Calculations on SbB2As3 (Cmc2_1, no. 36) (16 GPa) with r²SCAN yield a lattice constant a of 3.124 Å, a lattice constant b of 22.31 Å, a lattice constant c of 5.461 Å, a density of 6.425 g/cm³, a mean distance to the nearest neighbour of 2.080 Å and a mean distance from the Sb site to its 4 nearest neighbours of 2.824 Å.

Calculations on YTaO4 (P-4m2, no. 115) with PBE yield a lattice constant a of 3.585 Å, a lattice constant c of 5.435 Å, a density of 7.938 g/cm³, a mean distance to the nearest neighbour of 2.100 Å, a shortest distance from Ta to its first shell of neighbours of 2.021 Å and a longest distance from Ta to its first shell of neighbours of 2.021 Å. As measured, YTaO4 (phase not stated) has a density of 7.5 g/cm³ (Nb-activated phosphor).

With PBE, we obtain for Sr2TiRuO6 (P4/mmm, no. 123) a lattice constant a of 5.610 Å, a lattice constant c of 3.887 Å, a density of 5.704 g/cm³, a mean distance to the nearest neighbour of 2.118 Å, a shortest distance from O to its first shell of neighbours of 1.944 Å and a longest distance from O to its first shell of neighbours of 2.003 Å.

Calculations on LaYBr3Cl3 (P-6, no. 174) (+2.25% equibiaxial strain in (0001)) with PBE yield a lattice constant a of 8.032 Å, a lattice constant c of 4.119 Å, a density of 4.141 g/cm³, a mean distance to the nearest neighbour of 2.917 Å, a shortest distance from La to its first shell of neighbours of 3.028 Å and a longest distance from La to its first shell of neighbours of 3.209 Å.

With PBEsol, we obtain for Pb2ZrTiO6 (Amm2, no. 38) a lattice constant a of 4.021 Å, a lattice constant b of 8.008 Å, a lattice constant c of 8.367 Å, a density of 8.006 g/cm³, a mean distance to the nearest neighbour of 2.039 Å and a shortest distance from Pb to its first shell of neighbours of 2.446 Å.

Calculations on Pb3Sn3STe5 (Pmmm) (+0.75% uniaxial strain along [001]) with r²SCAN yield a lattice constant a of 4.478 Å, a lattice constant b of 6.400 Å, a lattice constant c of 13.61 Å, a density of 7.017 g/cm³, a mean distance to the nearest neighbour of 3.148 Å and a shortest distance from Te to its first shell of neighbours of 3.174 Å.

Calculations on NiAs-type PtSb (P63/mmc) (started as P63/mmc) with r²SCAN yield a lattice constant a of 4.182 Å, a lattice constant c of 5.518 Å, a density of 12.59 g/cm³, a mean distance to the nearest neighbour of 2.770 Å and a shortest distance from Pt to another atom of 2.759 Å. Experimentally, it has a = 4.13, c = 5.482 Å (NiAs type).

With PBE, we obtain for ordered Ge0.5Si0.5O2 (Cc, no. 9) (-0.8% equibiaxial strain in (001)) a lattice constant a of 5.077 Å, a lattice constant b of 8.809 Å, a lattice constant c of 8.528 Å, a density of 2.870 g/cm³, a shortest distance from O to its first shell of neighbours of 1.635 Å and a strain normal to the (001) plane of 0.194 %.

With PBEsol, we obtain for MnVAsP (P3m1, no. 156) a lattice constant a of 3.202 Å, a lattice constant c of 6.094 Å, a density of 6.498 g/cm³, a mean distance to the nearest neighbour of 2.350 Å, a shortest distance from V to its first shell of neighbours of 2.390 Å and a longest distance from V to its first shell of neighbours of 2.484 Å.

With PBE, we obtain for cubic PbHfO3 a lattice constant a of 4.169 Å.

With PBEsol, we obtain for Sn4S2TeSe (Pm, no. 6) (6 GPa) a lattice constant a of 4.235 Å, a lattice constant b of 4.036 Å, a lattice constant c of 10.95 Å, a density of 6.616 g/cm³, a mean distance to the nearest neighbour of 2.656 Å and a shortest distance from Se to its first shell of neighbours of 2.718 Å.

Calculations on ordered Ge0.5Si2.5N4 (Pm, no. 6) (uniaxially strained by -2% along [100]) with PBE yield a lattice constant a of 7.563 Å, a lattice constant b of 2.962 Å, a lattice constant c of 7.753 Å, a density of 3.557 g/cm³, a mean distance to the nearest neighbour of 1.745 Å and a shortest distance from N to its first shell of neighbours of 1.726 Å.

With PBE, we obtain for Zn2ZrTiO6 (C2/m, no. 12) (-2% equibiaxial strain in (001)) a lattice constant a of 12.44 Å, a lattice constant b of 3.104 Å, a lattice constant c of 6.775 Å, a density of 4.859 g/cm³, a mean distance to the nearest neighbour of 1.954 Å and a shortest distance from O to its first shell of neighbours of 1.899 Å.

Calculations on Ag3Cd (P6_3/mmc, no. 194) (uniaxially strained by -0.75% along [0001]) with PBEsol yield a lattice constant a of 5.815 Å, a lattice constant c of 4.718 Å, a density of 10.48 g/cm³, a mean distance to the nearest neighbour of 2.888 Å, a shortest distance from Cd to its first shell of neighbours of 2.904 Å and a longest distance from Cd to its first shell of neighbours of 2.908 Å.

With PBEsol, we obtain for LaTaO4 (P-4m2, no. 115) (3 GPa) a lattice constant a of 3.589 Å, a lattice constant c of 5.636 Å, a density of 8.783 g/cm³, a mean distance to the nearest neighbour of 2.156 Å and a mean distance from the La site to its 4 nearest neighbours of 2.281 Å.

With rVV10, we obtain for Cd3Sn2ZnO6 (P4mm, no. 99) a lattice constant a of 4.132 Å, a lattice constant c of 11.64 Å, a density of 6.150 g/cm³ and a mean distance to the nearest neighbour of 2.223 Å.

Calculations on LaLuSc2O6 (I-42m, no. 121) with r²SCAN yield a lattice constant a of 5.609 Å, a lattice constant c of 8.016 Å, a density of 6.582 g/cm³ and a mean distance to the nearest neighbour of 2.121 Å.

Calculations on Ce2BiO2 (I4/mmm, no. 139) with PBEsol yield a lattice constant a of 3.974 Å, a lattice constant c of 12.77 Å, a density of 8.584 g/cm³ and a mean distance to the nearest neighbour of 2.542 Å. Experimentally, it has a = 4.037, c = 13.746 Å (ThCr2Si2-type, powder, diffraction).

Calculations on TaNiGe (Pnma, no. 62) with PBE yield a lattice constant a of 6.291 Å, a lattice constant b of 3.781 Å and a lattice constant c of 7.208 Å.

With LDA, we obtain for NbRu2IrO8 (Cmm2, no. 35) (uniaxially strained by +1% along [001]) a lattice constant a of 6.384 Å, a lattice constant b of 6.512 Å, a lattice constant c of 6.108 Å, a density of 8.047 g/cm³, a mean distance to the nearest neighbour of 1.946 Å and a shortest distance from Ru to its first shell of neighbours of 1.912 Å.

Calculations on hexagonal delafossite ScCuO2 with PBE yield a lattice constant a of 3.249 Å, a lattice constant c of 11.46 Å, a density of 4.452 g/cm³ and a mean distance to the nearest neighbour of 1.917 Å. Experimentally, it has a = 3.216, c = 11.409 Å (11 K, diffraction).

With r²SCAN, we obtain for SnAs2Se4 (I-4m2, no. 119) a lattice constant a of 5.567 Å, a lattice constant c of 11.03 Å, a density of 5.681 g/cm³ and a mean distance to the nearest neighbour of 2.687 Å.

With r²SCAN, we obtain for A15 Nb3Si (8 GPa) a lattice constant a of 5.029 Å, a density of 8.013 g/cm³, a mean distance to the nearest neighbour of 2.589 Å, a shortest distance from Nb to its first shell of neighbours of 2.514 Å, a longest distance from Nb to its first shell of neighbours of 3.079 Å and a change in volume of -3.863 %. In experiments on Nb3Si (A15, Pm-3n) at ambient pressure, a = 5.12 Å (metastable, made by explosive compression). In experiments on Nb3Si (Ni3P type) at ambient pressure, the density is 7.3 g/cm³.

Calculations on K4CdP2 (R-3m, no. 166) with r²SCAN yield a lattice constant a of 5.683 Å, a lattice constant c of 27.09 Å, a density of 2.174 g/cm³, a mean distance to the nearest neighbour of 2.914 Å, a shortest distance from K to its first shell of neighbours of 3.234 Å and a longest distance from K to its first shell of neighbours of 3.965 Å. When K4CdP2 (R-3m) is measured, a = 5.681 Å (single crystal, single-crystal X-ray diffraction).